Calculated properties

Task: estimate the PBEsol result for B2BaBe2CdF2O6 [P-3].
Answer: calculated electronic band gap 4.37 eV

Q: What does r2SCAN+D3(BJ) give for GeS4Te [P2/m] (remark: doubtful: the gap is so narrow that the bands may be crossed or inverted)?
A: The calculated electronic band gap is 0.09 eV.

Task: estimate the LAK result for ordered SrPt2Ga1.5Al0.5 [P-4m2].
Answer: calculated electronic band gap 0.00 eV

Q: What does PBEsol give for the Fe-Pt compound Fe7Pt [Cmmm] (lattice parameters set to Fe7Ni values)?
A: The calculated electronic band gap is 0.00 eV.

Task: estimate the rev-vdW-DF2 result for yttrium oxyiodide [R-3m] (under biaxial strain of +1.2% in the (0001) plane).
Answer: calculated electronic band gap 2.15 eV

Task: estimate the HSE06 result for calcium zinc oxysulfide [Cmc2_1].
Answer: calculated electronic band gap 4.04 eV
Experiment gives CaZnOS (P63mc) an optical gap of 4.5 eV (the peak of the host exciton's band, not its onset, at 10 K, by luminescence excitation spectroscopy, on a powder).

Task: estimate the r2SCAN+rVV10 result for antiperovskite Ca3OSn ((110) biaxial strain, ε∥ = +1.5%, ε⊥ = 0) (remark: doubtful: the gap is so narrow that the bands may be crossed or inverted).
Answer: calculated electronic band gap 0.12 eV

Q: What does r2SCAN50 give for tin carbide [R3m]?
A: The calculated electronic band gap is 4.28 eV.

Task: estimate the HSE06+D3(BJ) result for 1T-titanium diselenide (uniaxial strain ε = -1.5% along [1-100]).
Answer: calculated electronic band gap 0.00 eV
Experimentally, unstrained TiSe2 (P-3m1) has a band gap of 0.07 eV.

Task: estimate the evGW0@r2SCAN result for In5LiS4Se4 [P-42m] (uniaxial strain ε = +1% along [110]).
Answer: calculated electronic band gap 2.36 eV

Q: What does optB88-vdW give for manganese bismuth phosphide (Mn6Bi2P) [P-62m] (ferromagnetic (0001) sheets with alternating magnetization)?
A: The calculated electronic band gap is 0.00 eV.

Q: What does HSE06 give for C4Ga4Si [P6_3mc] (under biaxial strain of -0.75% in the (0001) plane)?
A: The calculated electronic band gap is 1.61 eV.

Task: estimate the HSE06 result for BiLu2Sb [R-3m].
Answer: calculated electronic band gap 0.00 eV

Task: estimate the HSE06 result for Na2MgZrSeS3 [P1].
Answer: calculated electronic band gap 1.74 eV

Q: What does HSE06 give for 36H-SiC [P3m1] (+3% uniaxial strain along [0001])?
A: The calculated electronic band gap is 2.61 eV.
In experiments on unstrained SiC (4H, P63mc), the band gap is 3.2 eV (scanning tunnelling spectroscopy).

Q: What does PBEsol give for La3BiSe2 [P-3m1] (+1% biaxial strain in the (0001) plane)?
A: The calculated electronic band gap is 0.00 eV.